Simulation summary

DFT-PBE run on potassium niobium oxide [P4mm], -1.6% isotropic strain within the (001) plane (remark: doubtful) finished: unit-cell parameter c = 4.474 Å, mass per unit volume = 4.325 g/cm^3, out-of-plane strain normal to (001) = 6.287 % [expt.: unstrained KNbO3 (orthorhombic, Amm2): density = 4.617 g/cm³; unstrained KNbO3 (tetragonal, P4mm): a = 3.997, c = 4.064 Å (phase above 224 C)]
WC run on PdCo2Fe [P4mm] finished: magnetic moment per atom = 1.6 Bohr magnetons per atom
DFT-PBEsol run on CoBaSO [Cmcm], +2.25% [010] uniaxial strain finished: longest S–neighbour distance in the first coordination sphere = 2.264 Å, mean transverse normal strain = -0.749 %
HSE06@PBE run on ZnGeCl6, 2D sheet, constrained to the CdGeCl6 lattice finished: valence band maximum below the vacuum level = 8.9 eV
DFT-PBEsol run on SnBaO2S [P4/mmm] finished: volume per atom = 18 Å³/atom
DFT-r2SCAN run on Ge2Sc2S2Te3 [Cm], at 3 gigapascals finished: longest Sc–neighbour distance in the first coordination sphere = 2.970 Å, volumetric strain = -6.086 %
DFT (LDA) run on AlAgLi2 [Fm-3m], constrained to the Li2AgSn lattice (remark: without LO-TO splitting) finished: highest-frequency Γ mode without LO–TO splitting = 363 1/cm
HSEsol run on tin(IV) sulfide, 2D sheet finished: electron affinity χ = 5.1 eV
DFT-r2SCAN run on WRuO4 [Cmmm], -2.25% biaxial strain in the (100) plane finished: calculated band gap = 0.0 eV
DFT-PBEsol run on HfZr2Nb2N5 [I4mm], at 10 GPa finished: mean density of states in a window of roughly ±0.2 eV centred on EF = 0.329 states/eV per atom
DFT (LDA) run on HfTiGe2O8 [I-4m2] finished: volume per atom = 11 Å³/atom
DFT-PBEsol run on Hf3TiC3N [R3m], +1% isotropic strain within the (0001) plane finished: volume per atom = 12 Å³/atom
DFT-PBEsol run on Rb2NaAgTi2O6 [C2], +4.5% shear strain between [001] and [010] (remark: doubtful: the differences between the cells may be largely numerical noise or rounding) finished: electron effective mass m* = 0.91 m₀
TPSS run on Cd2Mg3O5 [I4/mmm] (remark: doubtful: it includes the strain energy of another functional's geometry) finished: formation energy per atom = -2.0 eV/atom
DFT-PBE run on CoW6Mo [P-6m2] finished: magnetic moment per atom = 0.1 Bohr magnetons per atom
GFN1-xTB (tight binding) run on Ga5N4As [I-4m2] (remark: without LO-TO splitting) finished: highest-frequency Γ mode without LO–TO splitting = 452 1/cm
RPBE run on EuZn2Sb2 [P-3m1], at 6 GPa finished: highest spin magnetic moment among all atomic sites = 7.007 μB
PW91 run on 4H-ZnS [P63mc] finished: calculated smallest direct gap = 2.155 eV [expt.: band gap = 3.85 eV (4H)]
DFT-PBE run on NbTaCN [Pmm2], +1% [010] uniaxial strain finished: mean density of states in a window of roughly ±0.2 eV centred on EF = 0.538 states/eV per atom, strain energy = 2.532 meV atom⁻¹, uniaxial normal stress (compression negative) = 7.314 GPa
HSE06@PBE run on alpha-magnesium sulphate finished: calculated smallest direct gap = 7.987 eV
HSE06@PBE run on ZrSi5N8 [I-4], -1.6% [100] uniaxial strain finished: calculated smallest direct gap = 4.465 eV
MACE-MPA-0 (machine-learned potential) run on galena (PbS) [Fm-3m] finished: polycrystalline longitudinal sound velocity = 3.387 km/s, shear sound speed (polycrystalline) = 1.861 km/s, Debye characteristic temperature from elastic data = 205.2 K [expt.: longitudinal speed of sound = 3450 m/s (300 K, ultrasonic pulse-echo), transverse speed of sound = 1900 m/s (300 K, ultrasonic pulse-echo), Debye temperature = 229 K (rock salt, 300 K)]
rev-vdW-DF2 run on GeSnBr2I2 [R3m], uniaxial strain ∥ [1-100]: +2.4%, transverse dimensions constant finished: strain energy = 1.896 meV atom⁻¹, uniaxial normal stress (compression negative) = 0.764 GPa
DFT-PBEsol run on Pt6FeMn [P4/mmm] finished: magnetic moment per atom = 1.1 Bohr magnetons per atom
DFT-PBE run on ferroelectric lithium metatantalate [R3c], -2.4% isotropic strain within the (0001) plane (remark: without LO-TO splitting) finished: highest-frequency Γ mode without LO–TO splitting = 895 1/cm
PBE+D3 run on K4HI3 [P4/mmm] finished: formation energy per atom = -1.3 eV/atom
PBE0@PBE run on SnMg2SiO6 [R3], +2.25% isotropic strain within the (10-10) plane finished: calculated band gap = 5.6 eV
rVV10 run on orthorhombic FeSe [Cmme], +1.5% biaxial strain in the (001) plane finished: lattice parameter a = 5.296 Å, b = 5.370 Å, unit-cell parameter c = 5.555 Å, mass per unit volume = 5.669 g/cm^3, avg. NN distance rNN = 2.386 Å, smallest first-neighbour distance of iron = 2.386 Å [expt.: FeSe (Cmme): a = 5.309, b = 5.331, c = 5.487 Å (50 K, neutron powder diffraction, on the paper's own axes); unstrained FeSe (P4/nmm): density = 6.7 g/cm³ (300 K)]
DFT-r2SCAN run on MnFePdNi5 [P4/mmm] (remark: doubtful) finished: magnetic moment per atom = 1.3 Bohr magnetons per atom
PET-MAD-S 1.6 (machine-learned potential) run on InSc6YN8 [C2/m], at 9 gigapascals finished: volume per atom = 11 Å³/atom
DFT-PBE run on CsCl-type HgLu finished: volume per atom = 24 Å³/atom [expt.: volume = 23.46 Å³/atom (diffraction)]
GW (G0W0 from PBE) run on WMoS2Se2 [P-6m2], +0.5% biaxial strain in the (0001) plane finished: calculated band gap = 1.2 eV [expt.: WMoS2Se2 (alloy, P63/mmc): optical gap = 1.74 eV (nanostructure, UV-Vis absorbance)]